Compound & Symmetry & Case & Method & Remark & Result & experiment \\
\hline
CaPt2ScZn & #119 & - & DFT-r2SCAN & - & resistivity at 300 K 19.5 μΩ cm & - \\
KNaTeBr4Cl2 & C2 & - & AM05 & doubtful: it includes the strain energy of another functional's geometry & formation energy -1.07 eV/atom & - \\
CaMgS2 & Cmcm & - & DFT-PBEsol & doubtful & hole mass (harmonic mean over directions) 0.497 m_e & - \\
GaInN6Sc4 & #156 & - & DFT-r2SCAN & - & lowest optical phonon at the zone centre (negative if imaginary) 84.25 cm⁻¹; mean lattice thermal conductivity at 300 K 6.890 W/(m K); lattice thermal conductivity across the c axis at 300 K 7.748 W/(m K); mean lattice thermal conductivity at 300 K with a single isotope of each element 6.901 W/(m K) & - \\
Al2GaN6Sc3 & #164 & - & DFT-r2SCAN & - & formation energy -1.56 eV/atom & - \\
Al4SiGe3P4 & Cm & - & DD-r2SCANH & - & calculated band gap 1.42 eV & - \\
Cu2LaSc & #123 & - & PET-OMat-S (machine-learned potential) & - & shear modulus (Hill average) 23.17 GPa; Young's modulus (Hill average) 62.18 GPa; elastic constant C11 80.09 GPa; elastic constant C12 52.82 GPa; elastic constant C13 55.05 GPa; elastic constant C33 113.2 GPa & - \\
N2O3Ti3 & #63 & - & PET-OMAD-S (machine-learned potential) & - & volume 11.3 Å³/atom & - \\
Nb2PdS4Se2 & #12 & +1% axial strain in the [010] direction & HSE06+D3(BJ) & - & calculated band gap 0.00 eV & - \\
HgNaPS4 & #82 & - & DFT-r2SCAN & - & mean electronic relative permittivity 4.559; long-wavelength refractive index (mean over directions) 2.135; birefringence (extraordinary less ordinary index) 0.027 & - \\
O (oxygen) & #136 & at p = 1.5 GPa & DFT (LDA) & without LO-TO splitting & highest zone-center phonon 1611 cm-1 & - \\
Rb2InH5 & I4mm & - & DFT-PBEsol & - & density 3.106 g/cm³; mean distance to the nearest neighbour 2.113 Å; lattice constant a 6.308 Å; lattice constant c 7.814 Å; mean distance from the In site to its 4 nearest neighbours 1.875 Å & - \\
HgGaAsS & R3m & - & DFT-PBEsol & - & bulk modulus 64 GPa & - \\
Ca6S4SeTe & #5 & - & DFT-PBEsol & - & bulk modulus 55 GPa & - \\
GeLaPRu2 & #107 & - & HISS+SOC & - & calculated band gap 0.00 eV & - \\
9R copper & - & - & PET-OMAD-S (machine-learned potential) & - & elastic Debye temperature 355.2 K & Cu (Fm-3m): Debye temperature = 343 K (compiled low-temperature limit) \\
Ir2VW & #123 & - & SCAN & - & formation energy -0.53 eV/atom & - \\
AsO5Ta & #85 & - & r2SCAN+D3(BJ)-ATM & - & static dielectric constant 14.7 & - \\
AuBa4 & #221 & - & DFT-HSE06 & - & bulk modulus 14 GPa & - \\
GaRhRuZr & #216 & - & DFT-PBEsol & - & bulk modulus 211 GPa & - \\
Hg3SSeTe & #44 & - & MVS & - & electron effective mass 0.06 m_e & - \\
Cd2K2OSe2 & #12 & biaxial ε∥ = +1.5%, (010) plane & DFT-HSE06 & - & calculated band gap 2.19 eV & - \\
Al2SiTe & #122 & - & DFT (LDA) & - & hole mass (harmonic mean over directions) 0.245 m_e; shear modulus (Hill average) 30.26 GPa; Young's modulus (Hill average) 77.60 GPa; elastic constant C11 86.25 GPa; elastic constant C12 45.90 GPa & - \\
HfSnO4 & C2/m & - & DFT-r2SCAN & doubtful: two programs disagree under PBEsol & mean lattice thermal conductivity at 300 K 15.18 W/(m K); mean lattice thermal conductivity at 300 K with a single isotope of each element 15.32 W/(m K) & - \\